DFT results

[DFT-r2SCAN] barium copper oxide (BaCu₂O₂) (I4₁/amd): mean atomic volume = 16.5 Å³ per atom [lab value: volume = 16.48 Å³/atom (diffraction)]
[r²SCAN+rVV10] magnesium tin telluride (MgSn₂Te₄) (R3̄m): mean atomic volume = 30.4 Å³ per atom
[DFT-r2SCAN] Ta-Ni-Pd-Al compound TaNi₁₃Pd₂Al₄ (P4/m): mean atomic volume = 11.7 Å³ per atom
[DFT-HSE06] CuGa7Ti8O28 (P1): mean atomic volume = 12.7 Å³ per atom
[optB86b-vdW] Ga₃AlO₄F₄ (C2): mean atomic volume = 10.9 Å³ per atom
[r²SCAN+rVV10] Ag₆Ge₂SiS₉ (Cc): mean atomic volume = 20.7 Å³ per atom
[DFT-r2SCAN] monoclinic NiP₂: mean atomic volume = 14.7 Å³ per atom [lab value: volume = 14.50 Å³/atom (diffraction)]
[DFT-r2SCAN] BeZnGe₂As₄ (Pc): mean atomic volume = 21.1 Å³ per atom
[DFT-r2SCAN] titanium vanadium carbide (Ti₃V₃C₅) (Cm): mean atomic volume = 10.4 Å³ per atom
[r²SCAN+rVV10] Ga₂Ge₂AsTe (R3̄m): mean atomic volume = 25.1 Å³ per atom
[DFT-HSE06] Al₇TiV₇BO₂₈ (P1): mean atomic volume = 11.0 Å³ per atom
[r²SCAN+rVV10] K₃SrY₂Sc₆Ni₆Bi₇Se₃ (R3m): mean atomic volume = 26.1 Å³ per atom